{"compound": "Fe3Si", "space_group": "Pm-3m", "method": "vdW-DF-C09", "elastic constant C12 [GPa]": 215.0, "elastic constant C44 [GPa]": 116.2, "largest spin moment on one atom [μB]": 2.078, "Poisson's ratio (Hill average)": 0.372, "lab value": "Fe3Si (DO3 ordered, Fm-3m): ordered moment = 1.35 μB (for Fe, polarized neutron diffraction)"}
{"compound": "Ni3Fe", "space_group": "#166", "method": "DFT-LDA", "remark": "doubtful: it includes the strain energy of another functional's geometry", "energy of formation [eV/atom]": 0.05}
{"compound": "Ti2CoCuSn2", "space_group": "#156", "method": "PET-OMat-S (machine-learned potential)", "shear modulus (Hill average) [GPa]": 43.02, "Young's modulus (Hill average) [GPa]": 113.5, "elastic constant C11 [GPa]": 191.8, "elastic constant C12 [GPa]": 107.7, "elastic constant C13 [GPa]": 81.36, "elastic constant C33 [GPa]": 99.08}
{"compound": "Sn2CGe", "space_group": "#115", "method": "GGA-PBEsol", "density [g/cm³]": 6.179, "mean distance to the nearest neighbour [Å]": 2.351, "lattice constant a [Å]": 3.909, "lattice constant c [Å]": 5.663, "mean distance from the Sn site to its 2 nearest neighbours [Å]": 2.280}
{"compound": "TiFe5Co6", "space_group": "#10", "method": "MACE-MPA-0 (machine-learned potential)", "lowest optical phonon at the zone centre (negative if imaginary) [cm⁻¹]": 118.8}
{"compound": "B2 MgAu", "space_group": "#221", "system": "-3% isotropic strain within the (111) plane", "method": "EAM (force field)", "remark": "without LO-TO splitting", "top optical phonon [cm-1]": 296}
{"compound": "ZnSnSb2", "space_group": "I-42d", "system": "at 4 GPa", "method": "optB88-vdW", "lowest optical phonon at the zone centre (negative if imaginary) [cm⁻¹]": 26.40}
{"compound": "InGaO3", "space_group": "Cm", "system": "-3.6% uniaxial strain along [010]", "method": "GGA-PBE", "volume [Å³/atom]": 12.4, "lab value": "unstrained InGaO3 (P63/mmc): volume = 11.42 Å³/atom (diffraction)"}